Simulation summary

[HSE06] cubic MgY₃N (space group Pm-3m), biaxially strained by -1.5% in the (001) plane: strain energy = 4.156 meV per atom, half-trace of the in-plane stress tensor (compression negative) = -2.193 GPa
[vdW-DF3-opt1] tetragonal AlB₂N₂P (space group I-4m2), under 10 GPa: volume per atom = 9.0 A^3/atom
[HSE06] hexagonal Lu₂Cl₃I₃ (space group P-6): computed minimum direct band gap = 3.021 eV
[r²SCAN] monoclinic NaAlTe₂ (space group C2): lowest q = 0 optical phonon frequency ν_opt (minus sign if imaginary) = 38.19 1/cm, ⟨ε∞⟩ = 3.297, mean long-wavelength refractive index = 1.816
[PBEsol] hexagonal Mg₃Sr₃As₄P₂ (space group P-62m) (remark: doubtful: the cells may differ in a second way, such as a distortion that only some of them made, so their differences needn't come from the stated change; without LO-TO splitting): top zone-centre optical mode = 398 1/cm
[PBEsol] cubic Mg₆In₂N (space group Fm-3m) (remark: without LO-TO splitting): top zone-centre optical mode = 433 1/cm
[PBEsol] Ca4H6BrCl (space group C2/m): lowest q = 0 optical phonon frequency ν_opt (minus sign if imaginary) = 98.37 1/cm, ⟨ε∞⟩ = 5.066, mean long-wavelength refractive index = 2.251
[PBEsol] tetragonal Y₄P₃Se (space group I4/mmm): bulk resistivity at room temperature = 15.8 uOhm cm
[r²SCAN] trigonal LaAgSeS (space group P3m1): volume per atom = 27.3 A^3/atom
[revM06] rhombohedral BaSr₂Ga₄O₉ (space group R32): computed minimum direct band gap = 5.957 eV
[r2SCAN+SOC] tetragonal VWAl (space group I4mm): DOS near EF (about ±0.2 eV) = 0.502 states/eV per atom, Fermi velocity averaged over the Fermi surface = 3.269 10⁵ m/s
[SCAN] VFe2ZnN (space group P4/mmm) (remark: not the ground state): computed band gap = 0.00 eV
[PBEsol] tetragonal Hf₃ZrPd₂ (space group P4mm): stiffness matrix element C33 = 172.7 GPa, stiffness matrix element C44 = 77.63 GPa, polarization-averaged intraband plasma energy = 4.467 eV, intraband plasma frequency ωp (E ∥ ab) = 4.685 eV, c-axis Drude plasma frequency = 3.994 eV, directionally averaged resistivity–mean free path product = 12.80 10⁻¹⁶ Ω m²
[r²SCAN] tetragonal SrNi₂P₂ (space group I4/mmm): DOS near EF (about ±0.2 eV) = 0.595 states/eV per atom, polarization-averaged intraband plasma energy = 4.934 eV, intraband plasma frequency ωp (E ∥ ab) = 5.611 eV, c-axis Drude plasma frequency = 3.173 eV, directionally averaged resistivity–mean free path product = 10.69 10⁻¹⁶ Ω m², basal-plane ρλ = 8.276 10⁻¹⁶ Ω m²
[HSE06] triclinic Cd₄Al₃GaAs₄O₄ (space group P1), at the lattice parameters of Mg₄Al₃GaAs₄O₄: computed minimum direct band gap = 1.399 eV
[HSE06] TaTi2Al4 (space group I4/mmm): lowest q = 0 optical phonon frequency ν_opt (minus sign if imaginary) = 94.38 1/cm
[rVV10] ZrSnPtS6 (space group P3m1), +2.25% shear strain between [11-20] and [1-100]: lowest q = 0 optical phonon frequency ν_opt (minus sign if imaginary) = 25.49 1/cm
[HSE06+D3(BJ)] monoclinic As₂Se₃ (space group C2/m): lowest q = 0 optical phonon frequency ν_opt (minus sign if imaginary) = 53.63 1/cm
[r2SCAN+rVV10] trigonal Zr₂S₃Te (space group P3m1): length of lattice vector a = 3.744 Å, lattice constant c = 12.26 Å, crystallographic density Dx = 4.532 g/cm³, ⟨dNN⟩ = 2.621 Å
[PBEsol] triclinic LaPtO₄ (space group P-1): DOS near EF (about ±0.2 eV) = 0.559 states/eV per atom, polycrystalline shear modulus in the Voigt-Reuss-Hill approximation = 32.77 GPa, Young's modulus (Voigt–Reuss–Hill average) = 88.08 GPa, Poisson's ratio (Hill) = 0.344, polycrystalline P-wave velocity = 4.197 km s⁻¹, transverse wave speed cT in a polycrystalline solid = 2.048 km s⁻¹
[HSE12s] rhombohedral SrIrZn₂ (space group R3m), biaxially strained by -4.5% in the (0001) plane: computed band gap = 0.00 eV
[r²SCAN] hexagonal W₂N (space group P6₃/mmc), (10-10) in-plane biaxial strain of +4.5%, no out-of-plane cell relaxation: ⟨dNN⟩ = 2.219 Å, shortest N–neighbor distance in the first coordination shell = 2.219 Å, longest N–neighbour distance in the first coordination sphere = 2.252 Å
[PBEsol] α-Ga₂O₃ (space group R-3c), +3% axial strain in the [1-100] direction: lowest q = 0 optical phonon frequency ν_opt (minus sign if imaginary) = 146.1 1/cm, ⟨ε∞⟩ = 4.505, mean long-wavelength refractive index = 2.122; vs observed: Ga2O3 (R-3c): refractive index 2.01 (film, 269 nm, at 633 nm, spectroscopic ellipsometry); unstrained Ga2O3 (α, corundum, R-3c): electronic permittivity 3.69
[PET-OMat-S (machine-learned potential)] hexagonal MoN (space group P6₃/mmc), under 4.5 GPa: volume per atom = 10.0 A^3/atom; vs observed: MoN (P63mc) at ambient pressure: volume 10.01 Å³/atom (diffraction)
[PBEsol] stannite Cu₂HgGeS₄ (space group I-42m): volume per atom = 19.5 A^3/atom; vs observed: volume 19.84 Å³/atom (diffraction)
[mBEEF] Ca2SnP2 (space group Cmc21): formation energy from the elements = -0.86 eV atom⁻¹
[HSE06] hexagonal Cu₃Ag (space group P-6m2): computed band gap = 0.00 eV
[PBEsol] Ca3MgSe4 (space group Imm2): ⟨ε∞⟩ = 4.758, mean long-wavelength refractive index = 2.181
[HSE06] orthorhombic FeNi₃B₂ (space group Fmm2) (remark: not the ground state): volume per atom = 8.9 A^3/atom
[GAM] tetragonal Zr₄Ni₄AlGaSb₂ (space group I-4): formation energy from the elements = -0.31 eV atom⁻¹
[SevenNet-0 (machine-learned potential)] hexagonal Hf₄ZnAlC₂ (space group P-6m2) (remark: without LO-TO splitting): top zone-centre optical mode = 529 1/cm
[PBEsol] cubic NbCo₄Ga (space group F-43m): compression modulus = 243 GPa